Simulation summary

| Crystal | Space group | Case | experimental value | Theory | Remark | Result |
|---|---|---|---|---|---|---|
| tetragonal Mg2CdZn2O5 | I-4m2, tetragonal | - | - | SevenNet-0 (machine-learned potential) | - | bulk elastic modulus 115 GPa |
| BaSr2MgSb2O | I4mm | - | - | TASK | - | calculated lowest direct band-gap energy E_dir 2.211 eV |
| hexagonal Sc3Zr3VBi2 | P-62m, hexagonal | - | - | r2SCAN | - | mean density of states in a window of roughly ±0.2 eV centred on EF 0.894 states/eV per atom |
| monoclinic Ca5BiPO2 | Cm, monoclinic | - | - | r2SCAN | - | ρ 3.755 g/cm³; average distance from each atom to its closest neighbor 2.453 Å; cell parameter a 14.74 Å; b-axis length 4.581 Å; length of lattice vector c 6.963 Å; lattice parameter β (conventional cell) 117.3 degrees |
| hexagonal Pu2Ni | P-62m, hexagonal | - | - | rVV10 | not the ground state; doubtful: it includes the strain energy of another functional's geometry | E_f -0.13 eV/atom |
| monoclinic NiPd2CuSn4 | C2/m, monoclinic | -1.2% uniaxial strain along [001] | - | HSE06 | - | average volume per atom 18.9 Å^3/atom |
| rhombohedral CaBi2GeO6 | R3, rhombohedral | - | - | PBEsol | - | E_f -1.81 eV/atom |
| monoclinic Cd2Sn2PSb3 | C2, monoclinic | +1.2% biaxial strain in the (001) plane | - | CAM-B3LYP | doubtful: the run may have ended in a false, metastable or unconverged electronic or spin state | calculated lowest direct band-gap energy E_dir 0.165 eV |
| tetragonal La2LuScGa4 | P4/mmm, tetragonal | - | - | PET-OMAD-S (machine-learned potential) | - | E_f -0.60 eV/atom |
| In3PAs2 | Pm | Pm order with 44% unlike pairs | In3PAs2 (alloy, F-43m): band gap 0.7 eV (0 K, transmission edge and photoluminescence) | GW (G0W0@r2SCAN) | doubtful: the k-mesh, or the interpolation on it, may be too coarse | calculated band gap 0.60 eV |
| monoclinic Al4PAsSb2 | Cm, monoclinic | +3% uniaxial strain along [001], other dimensions held | - | GW (G0W0@r2SCAN) | - | calculated lowest direct band-gap energy E_dir 1.773 eV |
| SrMnAs | P4/nmm | at 4.5 GPa | - | PBEsol | - | cell parameter a 3.852 Å; length of lattice vector c 8.140 Å; ρ 5.980 g/cm³; average distance from each atom to its closest neighbor 2.594 Å; average nearest-neighbor distance at the 4-coordinate As site 2.394 Å |
| orthorhombic Zn8SeTe7 | Pmm2, orthorhombic | - | - | PET-OMat-S+D3(BJ) (machine-learned potential) | - | bulk elastic modulus 50 GPa |
| monoclinic Ti8Si2C3N | Cm, monoclinic | - | - | PET-OMat-S (machine-learned potential) | - | average volume per atom 12.6 Å^3/atom |
| monoclinic W4S3Se5 | Pm, monoclinic | -0.8% biaxial strain in the (001) plane | - | GFN1-xTB (tight binding) | doubtful: it relaxed to a cell whose proportions differ from the given one's by over 8% | calculated band gap 1.43 eV |
| monoclinic Na2Li2TiS2O2 | C2/m, monoclinic | at 4 GPa | - | r2SCAN | - | calculated lowest direct band-gap energy E_dir 0.393 eV |
| orthorhombic Zr3NbCN3 | Amm2, orthorhombic | - | - | PBEsol | - | average volume per atom 11.7 Å^3/atom |
| tetragonal Cd3Mg2S3Te2 | I-4m2, tetragonal | - | - | PBEsol | - | Hill shear modulus 14.91 GPa; VRH Young's modulus 40.67 GPa; second-order elastic constant C11 78.10 GPa; second-order elastic constant C12 31.61 GPa; second-order elastic constant C13 43.80 GPa |
| orthorhombic Ti4MoGeSi2 | Imm2, orthorhombic | +1.2% biaxial strain in the (001) plane | - | HISS | - | mean density of states in a window of roughly ±0.2 eV centred on EF 0.442 states/eV per atom; ΔE vs. the undeformed cell 2.631 meV per atom; mean in-plane normal stress in the tension-positive convention 2.258 GPa |
| cristobalite-type GeO2 | P4_12_12, tetragonal | +2.4% biaxial strain in the (100) plane | unstrained GeO2 (phase not stated): refractive index 2.016 (at 589 nm, cation coordination 6, mean if anisotropic) | HSE06+BSE | - | Eb^exc of the direct-exciton ground state 1.052 eV; n(589 nm) with excitonic effects 1.727 |
| A15 Mo3Al | Pm-3n, cubic | - | band gap 0 eV (a metal, no gap) | r2SCAN+rVV10 | - | calculated band gap 0.00 eV |
| orthorhombic CaTi2O4 | Cmcm, orthorhombic | - | - | r2SCAN | - | maximum first-shell bond length around oxygen 2.377 Å |
| Cu8Si | I4/mmm | - | - | MS-B86bl | doubtful: the k-mesh, or the interpolation on it, may be too coarse | mean density of states in a window of roughly ±0.2 eV centred on EF 0.269 states/eV per atom |
| kesterite Cu2ZnSiS4 | I-4 | - | - | AM05 | - | reciprocal of the direction-averaged inverse hole effective mass 0.950 m_0 |
| ScZn2Ga | Cmcm | - | - | PET-OMat-S (machine-learned potential) | - | average volume per atom 17.0 Å^3/atom |
| tetragonal Ta5Cr4 | I4/mmm, tetragonal | - | - | r2SCAN | - | E_f 0.15 eV/atom |
| tetragonal MgZn4SSe4 | I-4m2, tetragonal | on the lattice of CdZn4SSe4 | - | PBEsol | - | θD from elastic constants 276.0 K |
| tetragonal Sr2Ag2MnO2Se2 | I4/mmm, tetragonal | - | - | HSE06 | - | total magnetic moment per atom 0.54 μB/atom |
| monoclinic Sn4Ge2Se3Te3 | P2/m, monoclinic | - | - | PET-MAD-S 1.6 (machine-learned potential) | - | average volume per atom 28.0 Å^3/atom |
| HfSn2Te6 | C2/m | - | - | r2SCAN+D3(BJ) | - | E_f -0.39 eV/atom |
| cubic NbCo3Te4 | P-43m, cubic | - | - | SG4 | - | bulk elastic modulus 60 GPa |
| tetragonal HfTa2Zn3 | P4/mmm, tetragonal | - | - | r2SCAN | doubtful: the cell is unstable against strain in DFT | second-order elastic constant C11 117.8 GPa; second-order elastic constant C12 203.9 GPa; second-order elastic constant C13 123.5 GPa; second-order elastic constant C33 224.5 GPa; second-order elastic constant C44 80.26 GPa |